We ran r2SCAN+rVV10 on Co replacing Si (Co_Si) in cubic iron aluminum silicide Fe₂Al₃Si (space group Fd-3m) (1 in every 4 substituted) (remark: doubtful) and found that its electronic DOS in a window of about ±0.4 eV centered on the Fermi energy is 0.546 states/eV per atom, its spin polarisation near the Fermi level is -32.20 %, its total magnetization of the cell is 10.53 Bohr magnetons and its maximum atom-resolved spin moment is 1.907 Bohr magnetons.
When a neutral interstitial Cu atom (Cuᵢ) in tetragonal cesium silver chloride CsAgCl₂ (space group P4/nmm) (32-atom host supercell) is calculated with HLE17 (remark: doubtful: the moment doesn't fit the electron count, so bands are partly filled on this k-mesh), the computed largest eigenvalue gap in the neighborhood of the Fermi level is 2.926 eV and the computed HOMO-LUMO energy gap ΔE_HL is 0.000 eV. As measured, CsAgCl2 (Cmcm) has an optical gap of 4.38 eV (powder, indirect, microcrystals grown with NaCl additive (Na/Ag = 0.5), Tauc plot).
When hexagonal Ca₂GeSiZn₂ (space group P-6m2) is calculated with DFT-r2SCAN, the heat of formation is -0.57 eV per atom.
When a (0001) film of Fe2Al (about 10 Å thick ({111} on the underlying cubic axes)) is calculated with DFT-HSE06, the electronic DOS in a window of about ±0.2 eV centered on the Fermi energy is 0.298 states/eV per atom, the spin polarisation near the Fermi level is -0.80 % and the maximum atom-resolved spin moment is 2.938 Bohr magnetons.
When monoclinic Mo₃WPt₈ intermetallic (space group C2/m) is calculated with DFT-r2SCAN, the mean atomic volume is 15.2 Å³/atom.
We ran DFT-PBEsol on tetragonal MgGa₂ intermetallic (space group I4/mmm) and found that its mean atomic volume is 18.4 Å³/atom. Measurements on MgGa2 (P63/mmc) find a volume of 19.01 Å³/atom (diffraction).
We ran PBEsol+D3 on rhombohedral HgMg₃Se₃Te (space group R3m) and found that its average electron effective mass is 0.14 m_0.
When monoclinic Cr₂Pd₃Pt₅ intermetallic (space group Pm) is calculated with DFT-r2SCAN (remark: not the ground state), the bulk modulus is 208 GPa.
We ran AM05 on the (0 0 1) orthorhombic strontium copper germanide Sr₃Cu₂Ge₃ surface (space group Cmcm) (7.9 Å thick) and found that its electronic DOS in a window of about ±0.2 eV centered on the Fermi energy is 0.913 states/eV per atom.
When the neutral vanadium self-interstitial in trigonal Hf₃Zr₃VBi₂ intermetallic (space group P31m) (27-atom host supercell) is calculated with r2SCAN+D3(BJ)-ATM+SOC (remark: doubtful: the average over energy may be far from the value at the Fermi level itself, and can even change the other way), the electronic DOS in a window of about ±0.4 eV centered on the Fermi energy is 0.788 states/eV per atom.
When Rh7Pt2 (space group P-31m) is calculated with DFT-PBEsol, the mean atomic volume is 13.9 Å³/atom.
When tetragonal Hf₄RhIn intermetallic (space group P4/mmm) is calculated with DFT-PBEsol, the mean atomic volume is 19.9 Å³/atom.
We ran DFT-HSE06 on the (0 0 1) orthorhombic uranium tungsten carbide UWC₂ surface (space group Pnma) (5.5 Å thick) and found that its work function φ is 5.02 eV.
We ran DFT (LDA) on Si replacing P (Si_P) in orthorhombic B₄N₃P (space group Amm2) (1 in every 8 substituted) (remark: doubtful: it includes the strain energy of another functional's geometry) and found that its substitutional energy is 2.58 eV.
When a neutral Al-on-La antisite in La3AlO (space group Pm-3m) (40-atom cell, from the pure elements) is calculated with DFT-r2SCAN (remark: doubtful), the formation enthalpy is 2.00 eV.
When monoclinic magnesium niobium carbide Mg₂Nb₁₆C₉ (space group Cm) (distant dopant pair) is calculated with DFT-PBEsol, the electronic DOS in a window of about ±0.4 eV centered on the Fermi energy is 0.544 states/eV per atom.